Calculated properties

We ran WC on MgCu2-type ZrZn2 and found that its calculated bandgap energy is 0.0 eV. Experiment gives ZrZn2 (Fd-3m) a band gap of 0 eV (a metal, no gap). We ran GGA-PBE on HfSiO4 [P-4m2, No. 115] (at 20 GPa) (remark: doubtful) and found that its calculated bandgap energy is 2.4 eV. When HfSiO4 (amorphous) at ambient pressure is measured, the band gap is 6.0 eV. When Zn4Se3Te [Cm] is calculated with HSE06@PBE, the calculated bandgap energy is 1.9 eV. When TaMo [Pm-3m] is calculated with revTPSS, the calculated bandgap energy is 0.0 eV.